DFT results

Within GFN1-xTB (tight binding), CuPt-type In0.5Al0.5P is found to have a bulk modulus K of 68 GPa.

ordered Sn0.25Ge0.75Se0.25S0.25Te0.5 (space group Pm, #6) was studied in PBE, where its bulk modulus K equals 25 GPa.

Within MACE-MPA-0 (machine-learned potential), Ge2SiC3 (space group Cm, #8) is found to have a bulk modulus K of 140 GPa.

Within PET-OMat-S (machine-learned potential), Na3Li3ZnGa2 (space group Cm, #8) (remark: doubtful) is found to have a bulk modulus K of 19 GPa.

Within rigid-ion Morse (force field), SnGe2O6 (space group C2, #5) is found to have a bulk modulus K of 9 GPa.

rocksalt ZnO was studied in r2SCAN, where its bulk modulus K equals 193 GPa. When ZnO (Fm-3m) is measured, the bulk modulus is 191 GPa (powder, 300 K, X-ray P-V-T Birch-Murnaghan fit).

HfWO4 (space group P-1, #2) was studied in PET-OMAD-S (machine-learned potential), where its bulk modulus K equals 241 GPa.

Within PBEsol, ScInO3 (space group R3c, #161) is found to have a bulk modulus K of 176 GPa.

ordered In0.5Ga0.5S0.5Se0.5 (space group P6_3mc, #186) was studied in MACE-MPA-0+D3(BJ) (machine-learned potential), where its bulk modulus K equals 29 GPa.

RbRu2Ge2 (space group Fddd, #70) was studied in MACE-MPA-0 (machine-learned potential), where its bulk modulus K equals 79 GPa.

Within PET-OMat-S (machine-learned potential), HfZr2W3N6 (space group P-6, #174) is found to have a bulk modulus K of 277 GPa.

Within MACE-MPA-0 (machine-learned potential), Li8SeS3 (space group Pm-3m) is found to have a bulk modulus K of 36 GPa.

Within SevenNet-0+D3(BJ) (machine-learned potential), ordered In0.75Ga0.25Se (space group Cm, #8) is found to have a bulk modulus K of 32 GPa.

Within SevenNet-l3i5 (machine-learned potential), ordered Hf0.5Ti0.5VO4 (space group Immm, #71) is found to have a bulk modulus K of 222 GPa.

Cu3TaTeSe3 (space group R3m, #160) was studied in PBEsol, where its bulk modulus K equals 39 GPa.

MoO3 (space group P6/mmm, #191) was studied in PBE, where its bulk modulus K equals 161 GPa.

CsAg3Cl4 (space group Pm-3m, #221) was studied in MACE-MPA-0 (machine-learned potential), where its bulk modulus K equals 25 GPa.

NiAuCu2In2 (space group P3m1, #156) was studied in MACE-MPA-0 (machine-learned potential), where its bulk modulus K equals 111 GPa.

BiSbSeTe2 (space group Pm, #6) was studied in PET-OMat-S+D3(BJ) (machine-learned potential), where its bulk modulus K equals 37 GPa.

ordered TaAs0.5P0.5 (space group P-6m2, #187) was studied in PBEsol, where its bulk modulus K equals 201 GPa.

Cd3F2Br4 (space group I4/mmm) was studied in SevenNet-l3i5+D3(BJ) (machine-learned potential), where its bulk modulus K equals 29 GPa.

ZnTiO3 (space group Pna2_1, #33) was studied in rigid-ion Morse (force field) (remark: doubtful), where its bulk modulus K equals 167 GPa.

Within GFN1-xTB (tight binding), zincblende Si0.5Ge0.5 is found to have a bulk modulus K of 76 GPa.

Within PBEsol, RbPb2AsBr2 (space group P-6m2, #187) is found to have a bulk modulus K of 30 GPa.